DFT results

| formula | symmetry | case | method | theoretical smallest valence-to-conduction band separation at the same k-point [eV] | lab value |
|---|---|---|---|---|---|
| Ga<sub>5</sub>Gd<sub>3</sub>O<sub>12</sub> | Ia-3d | - | B3LYP | 5.32 | band gap = 5.66 eV (single crystal, spectroscopic ellipsometry and transmittance) |
| Cs2TeI6 | Fm-3m | - | hybrid DFT (HSE06) | 2.34 | - |
| LBO (LiB<sub>3</sub>O<sub>5</sub>) | - | structure from r2SCAN relaxation | hybrid DFT (HSE06) | 8.35 | band gap = 7.75 eV (298 K, direct) |
| Th<sub>2</sub>Se<sub>5</sub> | Pbcn | - | DFT (PBEsol) | 0.59 | - |
| rock-salt MnO | Fm-3m | - | r²SCANh | 3.37 | - |
| Fe2B2O5 | P-1 | - | B3LYP | 3.59 | band gap = 3.6 eV (absorption edge from diffuse reflectance) |
| cooperite (PtS) | - | - | r²SCAN+rVV10, corrected for spin-orbit coupling | 0.72 | band gap = 1.4 eV (powder, diffuse reflectance) |
| KSbSe<sub>2</sub> | P-1 | using the r2SCAN-rVV10 relaxed structure | G0W0@HSE06 | 2.67 | - |
| Bi<sub>2</sub>O<sub>2</sub>Se | I4/mmm | - | B3LYP | 2.33 | - |
| Cs2CrO4 | Pnma | - | PBE0 | 5.58 | - |
| La<sub>2</sub>O<sub>2</sub>Te | I4/mmm | structure from r2SCAN relaxation | DD-r²SCANH with spin-orbit coupling | 3.26 | - |
| cubic SrF<sub>2</sub> | Fm-3m | structure from r2SCAN relaxation | G0W0@HSE06 | 11.78 | - |